formula & symmetry & system & functional & result & experiment \\
\hline
In3NPAs & P3m1, #156 & - & PET-MAD-S 1.6 (machine-learned potential) & enthalpy of formation -0.11 eV atom⁻¹ & - \\
ordered W0.25Mo0.75S2 & - & two-dimensional (2D) nanosheet & GGA-PBEsol & ionization energy 5.91 eV & - \\
CaH4ZnO4 & - & sheet & optB88-vdW & calculated direct gap Eg,dir 3.396 eV & - \\
PtAu & Pm-3m & - & r²SCAN & volume per atom 16.4 Å³ per atom & - \\
rock salt PbTe & - & - & GGA-PBE & volume per atom 35.8 Å³ per atom & volume 33.60 Å³/atom (diffraction) \\
ordered Na0.5Li0.5TaO3 & R3, #146 & - & HSE06@PBE & calculated direct gap Eg,dir 6.429 eV & - \\
HfTeF2 & P4/mmm, #123 & (001) in-plane biaxial strain of +1% & B3LYP & calculated direct gap Eg,dir 1.056 eV & - \\
KHgCl3 & Pm-3m, #221 & pressure: 0.5 GPa & DFT-LDA & electronic density of states near the Fermi level (within about 0.2 eV) 0.083 states/eV per atom & - \\
B1 InN & - & - & GGA-PBEsol & theoretical density 8.560 g/cm³; average distance from each atom to its closest neighbor 2.320 angstrom; cell length a 4.641 angstrom; minimum pair distance r_min around In sites 2.320 angstrom & InN (P63mc): density 6.89 g/cm³ (298 K, Archimedean displacement) \\
ordered W0.75Mo0.25N & Pmm2, #25 & (100) in-plane biaxial strain of +1.6% & optB88-vdW & electronic density of states near the Fermi level (within about 0.2 eV) 0.526 states/eV per atom & - \\
ordered Sn0.5Ge0.25Si0.25O2 & Cmm2, #35 & (010) in-plane biaxial strain of -3.6% & GGA-PBEsol & longest Si–neighbour distance in the first coordination sphere 1.877 angstrom; perpendicular strain ε⊥ along the (010) normal 1.445 % & - \\
NbCoSi & P-62m & - & rSCAN & electronic density of states near the Fermi level (within about 0.2 eV) 0.758 states/eV per atom & - \\